{"formula": "K₂Au₂SnS₄", "sg": "P-1, no. 2", "case": "at the r2SCAN+rVV10 geometry", "xc": "G0W0@r2SCAN", "calculated band gap Eg [eV]": 3.21, "experimental value": "band gap 2.75 eV (triclinic)"}
{"formula": "wolframite-type magnesium tungstate", "sg": "P2/c, no. 13", "xc": "PBE+D3", "remark": "the highest polar mode's", "zone-center TO phonon frequency [cm^-1]": 849}
{"formula": "cubic rubidium borohydride", "sg": "F-43m, no. 216", "xc": "vdW-DF-cx", "unit cell dimension a [Å]": 6.921}
{"formula": "Rb₂CuVS₄", "sg": "Fddd, no. 70", "xc": "r2SCAN+D4", "volume [Å3/atom]": 26.3, "experimental value": "volume 26.55 Å³/atom (293 K, diffraction)"}
{"formula": "rock-salt lead telluride", "xc": "B3LYP", "C33 [GPa]": 91.7, "C44 [GPa]": 15.5, "C66 [GPa]": 15.5, "experimental value": "C44 13.4 GPa (at 303 K)"}
{"formula": "tetragonal lead titanate", "xc": "MS2", "volume [Å3/atom]": 12.8, "experimental value": "volume 12.63 Å³/atom (diffraction)"}
{"formula": "trigonal tellurium", "xc": "LAK", "calculated minimum direct band gap [eV]": 1.14, "experimental value": "band gap 0.33 eV"}
{"formula": "monoclinic cesium dihydrogen phosphate", "sg": "P2₁/m, no. 11", "xc": "r2SCAN+D4", "shear modulus of a randomly oriented polycrystal [GPa]": 11.2, "isotropic modulus of elasticity E [GPa]": 29.2, "aggregate Poisson's ratio": 0.308, "C11 [GPa]": 85.8, "C12 [GPa]": 14.6, "C13 [GPa]": 10.4}
{"formula": "bixbyite indium oxide", "xc": "DFT-r2SCAN", "isotropic modulus of elasticity E [GPa]": 171, "aggregate Poisson's ratio": 0.330, "C11 [GPa]": 252, "C12 [GPa]": 125, "C13 [GPa]": 125, "C33 [GPa]": 252, "experimental value": "In2O3 (phase not stated): Young's modulus 160.03 GPa (film, 298 K, crystallised by plasma bombardment at -800 V bias, on glass, 30 nm indentation depth, nanoindentation)"}
{"formula": "BaSi2O5", "sg": "Pnma", "xc": "DFT-PBEsol", "unit cell dimension a [Å]": 13.460, "lattice constant b [Å]": 7.682, "c-axis length [Å]": 4.627, "experimental value": "a = 13.53, b = 7.69, c = 4.63 Å (diffraction, on the paper's own axes)"}
{"formula": "zircon-type yttrium orthovanadate", "xc": "r2SCAN+D4", "volume [Å3/atom]": 13.2, "experimental value": "volume 13.28 Å³/atom (diffraction)"}
{"formula": "TiS3", "sg": "P21/m", "xc": "MS2", "E_form [eV/atom]": -1.08}
{"formula": "Co₃Al₂Si₃O₁₂", "sg": "Ia-3d, no. 230", "xc": "DFT-r2SCAN", "remark": "in its own antiferromagnetic order", "magnetic moment [μB/atom]": 0.00}
{"formula": "cobalt diphosphide", "sg": "P2₁/c, no. 14", "xc": "DFT-PBEsol", "calculated band gap Eg [eV]": 0.51, "experimental value": "band gap 0.34 eV (powder, temperature dependence of resistivity)"}
{"formula": "Na₂SrGeS₄", "sg": "R3c, no. 161", "xc": "BLYP", "calculated band gap Eg [eV]": 2.35, "experimental value": "optical gap 3.8 eV (at an unstated temperature, from the absorption edge)"}
{"formula": "YbFe2O4", "sg": "R-3m", "xc": "r2SCAN+rVV10", "volume [Å3/atom]": 12.1, "experimental value": "volume 12.33 Å³/atom (diffraction)"}
{"formula": "cotunnite-type stannous chloride", "xc": "optB86b-vdW", "E_form [eV/atom]": -1.22, "experimental value": "formation enthalpy -325.1 kJ/mol (298 K, tabulated standard enthalpy of formation)"}
{"formula": "wurtzstannite copper cadmium germanium sulfide", "xc": "r2SCAN+rVV10", "E_form [eV/atom]": -0.52}
{"formula": "monoclinic germanium phosphide", "xc": "optB86b-vdW", "unit cell dimension a [Å]": 15.033, "lattice constant b [Å]": 3.673, "c-axis length [Å]": 9.176, "angle β between lattice vectors a and c [degrees]": 99.87, "experimental value": "a = 15.14, b = 3.638, c = 9.19 Å (on the paper's own axes)"}
{"formula": "ZnBr2", "sg": "I41/acd", "xc": "DFT-PBE", "remark": "it relaxed far from the starting structure", "calculated band gap Eg [eV]": 3.49}
{"formula": "A15 Ti₃Ir", "xc": "B3LYP", "unit cell dimension a [Å]": 5.035, "experimental value": "a = 5.012 Å (A15)"}
{"formula": "MnP-type PtGe", "sg": "Pnma", "xc": "DFT-r2SCAN", "volume [Å3/atom]": 16.4, "experimental value": "volume 16.08 Å³/atom (diffraction)"}
{"formula": "monoclinic TaNi₃", "xc": "PET-OMat (a learned potential that was trained on PBE), at its own relaxed structure and not DFT's", "E_form [eV/atom]": -0.36}
{"formula": "bismuth selenoiodide", "sg": "Pnma, no. 62", "xc": "optB88-vdW", "unit cell dimension a [Å]": 8.821, "lattice constant b [Å]": 4.258, "c-axis length [Å]": 10.801, "experimental value": "a = 8.697, b = 4.221, c = 10.574 Å (293 K, diffraction, on the paper's own axes)"}
{"formula": "GdFe3(BO3)4", "sg": "R32", "xc": "HSEsol, Reuss's bound, as under hydrostatic pressure", "bulk modulus K [GPa]": 183}
{"formula": "Ba₂InSbSe₅", "sg": "Cmc2₁, no. 36", "case": "at the r2SCAN+rVV10 geometry", "xc": "an optimally tuned hybrid with spin-orbit coupling", "calculated band gap Eg [eV]": 1.68, "experimental value": "band gap 1.92 eV (powder)"}
{"formula": "β-potassium chromate", "xc": "LAK", "volume [Å3/atom]": 16.3, "experimental value": "volume 16.84 Å³/atom (diffraction)"}
{"formula": "8H hexagonal perovskite LiBa₄Ta₃O₁₂", "xc": "HSE06+D3", "remark": "of the electrons alone, at long wavelengths", "refraction index": 2.04, "birefringence": 0.0548}
{"formula": "barium manganite", "sg": "P6₃mc, no. 186", "xc": "r2SCANh", "calculated band gap Eg [eV]": 3.68}
{"formula": "NdPO4", "sg": "P21/c", "xc": "rev-vdW-DF2", "bulk modulus K [GPa]": 122, "experimental value": "bulk modulus 127 GPa (polycrystal)"}
{"formula": "Pd₂Ga", "sg": "Pnma, no. 62", "xc": "r2SCAN0", "unit cell dimension a [Å]": 5.567, "lattice constant b [Å]": 4.019, "c-axis length [Å]": 7.739, "experimental value": "a = 5.493, b = 4.064, c = 7.814 Å (diffraction, on the paper's own axes)"}
{"formula": "iridium disulfide", "sg": "Pnma, no. 62", "xc": "optB86b-vdW", "calculated band gap Eg [eV]": 0.48, "experimental value": "optical gap 0.9 eV (orthorhombic, polycrystal, p-type)"}